{"compound": "NbV2Ga2", "space_group": "P4/mbm", "system": "Fe substituting for V, 1 in 12", "method": "HSE06", "remark": "doubtful: it includes the strain energy of another functional's geometry", "substitution energy E_sub [eV]": 0.0}
{"compound": "TaPdZn2", "space_group": "P4/mmm", "method": "SevenNet-0 (machine-learned potential)", "remark": "doubtful: it relaxed to a cell whose proportions differ from the given one's by over 8%; without LO-TO splitting", "ω_max(Γ) [cm-1]": 203}
{"compound": "tetragonal FeNi₂InC", "space_group": "P4/mmm", "system": "neutral In antisite on the Fe site, pure-element reservoirs, 30-atom supercell", "method": "PBEsol", "remark": "not the ground state", "defect formation energy [eV]": 3.8}
{"compound": "monoclinic Sc₁₅Mo₃N₁₆F₂", "space_group": "C2", "system": "pair in the middle configuration", "method": "r2SCAN", "DOS near EF (about ±0.4 eV) [states/eV per atom]": 0.279, "pair association energy (negative favors association) [eV]": 0.915}
{"compound": "AlB2-type zirconium diboride", "space_group": "P6/mmm", "system": "Sb replacing Zr, 4.17% Sb doping", "method": "PBEsol", "DOS near EF (about ±0.4 eV) [states/eV per atom]": 0.122}
{"compound": "tetragonal MnFePt₄Ga₂", "space_group": "P4/mmm", "system": "Al replacing Fe, 1 out of 4", "method": "r2SCAN", "spin polarization ratio near the Fermi energy [%]": -31.75, "max. atomic spin moment ms [Bohr magnetons]": 4.101}
{"compound": "Ti6V6MnCu2", "space_group": "Fmmm", "method": "HISS", "computed bandgap energy [eV]": 0.0}
{"compound": "Ca3Ga2Ge4", "space_group": "C2/m", "system": "Al substituting for Ge (next to 1 Ga and 2 Ge), 1 in 12", "method": "rev-vdW-DF2", "remark": "doubtful: it includes the strain energy of another functional's geometry", "substitution energy E_sub [eV]": 0.3}
{"compound": "orthorhombic GaAl₄AsSb₄", "space_group": "Imm2", "method": "PET-OMat-S (machine-learned potential)", "Debye temperature from elastic constants [K]": 284.7}
{"compound": "monoclinic In₃GaAs₂Sb₂", "space_group": "C2/m", "method": "PBEsol", "DOS near EF (about ±0.2 eV) [states/eV per atom]": 0.472}
{"compound": "monoclinic Pb₂TeO₅", "space_group": "C2/m", "method": "r2SCAN", "CBM effective mass [m₀]": 0.60}
{"compound": "monoclinic Ca₂LaYGa₄Si₂Ge₂", "space_group": "C2/m", "method": "LDA", "remark": "doubtful: it includes the strain energy of another functional's geometry", "mixing energy relative to Ca₂LaYGa₄Si₄ and Ca₂LaYGa₄Ge₄ in the C2/m structure [meV atom⁻¹]": 2.362}
{"compound": "cubic Ba₄Pd₃", "space_group": "I4̄3d", "system": "neutral missing Ba atom, Ba-rich limit, 28-atom supercell", "method": "HSE06", "remark": "doubtful: it includes the strain energy of another functional's geometry", "defect formation energy [eV]": 1.5}
{"compound": "hexagonal Nb₃MoN₄", "space_group": "P6̄m2", "system": "neutral missing N atom (next to 6 Nb), pure-element reservoirs, 32-atom supercell", "method": "PET-OMat-S (machine-learned potential)", "defect formation energy [eV]": 1.9}
{"compound": "TiSn2TaSe6S2", "space_group": "Pm", "method": "LDA", "DOS near EF (about ±0.4 eV) [states/eV per atom]": 0.308}
{"compound": "Sc3Sb2Te", "space_group": "P63/mmc", "system": "neutral Te interstitial, 48-atom cell", "method": "AM05", "DOS near EF (about ±0.4 eV) [states/eV per atom]": 0.431}
{"compound": "tetragonal VNiGa₂", "space_group": "P4/mmm", "system": "(110) face, 3.8 Å thick film", "method": "MACE-MPA-0 (machine-learned potential)", "E_surf [J/m^2]": 1.3}
{"compound": "TaRh2Al", "space_group": "P4/mmm", "system": "(110) surface, 6.1 Å film", "method": "LDA", "remark": "doubtful", "DOS near EF (about ±0.2 eV) [states/eV per atom]": 0.676}
{"compound": "InSnSb", "space_group": "P63mc", "system": "(11-20) surface, 8.5 Å film", "method": "PBEsol", "mean NN distance [Å]": 2.953, "vertical distance between the film's topmost and bottommost nuclei [Å]": 6.678, "minimum interatomic distance [Å]": 2.898}
{"compound": "cubic TiMnPtAl", "space_group": "F4̄3m", "system": "(110) face, 4.2 Å thick film", "method": "r2SCAN", "remark": "doubtful", "E_surf [J/m^2]": 1.6}
{"compound": "tetragonal BaAu₂GaGe", "space_group": "P4/nmm", "system": "(100) face, 9.2 Å thick film", "method": "r2SCAN", "E_surf [J/m^2]": 0.8}
{"compound": "hexagonal ZnTe (zinc telluride)", "space_group": "P6₄22", "system": "(112̄0) face, 5.0 Å thick film", "expt.": "ZnTe (F-43m): surface energy 0.56 J/m² ((110) face, fracture energy, fracture experiments)", "method": "r2SCAN", "E_surf [J/m^2]": 0.4}
{"compound": "cubic Pd₂AgSe₄", "space_group": "Fd3̄m", "system": "neutral Ag antisite on the Se site, pure-element reservoirs, 56-atom supercell", "method": "r2SCAN", "defect formation energy [eV]": 1.1}
{"compound": "hexagonal NbCu₂", "space_group": "P6/mmm", "system": "(112̄0) face, 6.4 Å thick film", "method": "mBEEF", "remark": "doubtful: it includes the strain energy of another functional's geometry", "E_surf [J/m^2]": 2.1}
{"compound": "triclinic Bi₄V₂O₁₁", "space_group": "P1̄", "system": "neutral O interstitial, simulation box of 34 atoms", "method": "HSE06", "computed width of the largest electronic gap close to EF [eV]": 3.424, "computed HOMO-LUMO gap [eV]": 3.424}
{"compound": "cubic Mn₃Ir", "space_group": "Pm3̄m", "expt.": "a = 3.77 Å; Mn3Ir (L12 (AuCu3 type), Pm-3m): density 11070 kg/m³", "method": "PBEsol", "a-axis length [Å]": 3.570, "ρ_calc [g/cc]": 13.03, "mean NN distance [Å]": 2.524, "minimum interatomic distance [Å]": 2.524}
{"compound": "orthorhombic AgPbI₃", "space_group": "Cmc2₁", "system": "free-standing 2D crystal, 1 monolayer", "method": "r2SCAN+D3(BJ)", "CBM effective mass [m₀]": 0.44}
{"compound": "tetragonal MgSc₃Ir₂", "space_group": "P4/mmm", "system": "Cd replacing Mg, 1 out of 4", "method": "r2SCAN", "DOS near EF (about ±0.4 eV) [states/eV per atom]": 0.473}
{"compound": "monoclinic VSi₂O₆", "space_group": "C2/c", "system": "(001) face, 10.0 Å thick film", "method": "HSE06", "remark": "doubtful: the run may have ended in a false, metastable or unconverged electronic or spin state", "WF [eV]": 6.5}
{"compound": "rhombohedral CdZn₅Te₆", "space_group": "R3", "system": "neutral missing Te atom (site 1 of 4), simulation box of 24 atoms", "method": "HSE06", "computed width of the largest electronic gap close to EF [eV]": 2.100, "computed HOMO-LUMO gap [eV]": 2.100}
{"compound": "tetragonal Fe₂CoPt₇Ni₄", "space_group": "P4mm", "method": "PBEsol+DMFT", "highest long-lived on-site d-electron moment in the paramagnetic (PM) phase [Bohr magnetons]": 2.582, "max. instantaneous d moment [Bohr magnetons]": 2.824}
{"compound": "tetragonal ZrAg₄", "space_group": "I4/m", "system": "(110) face, 4.6 Å thick film", "method": "r2SCAN", "WF [eV]": 4.3}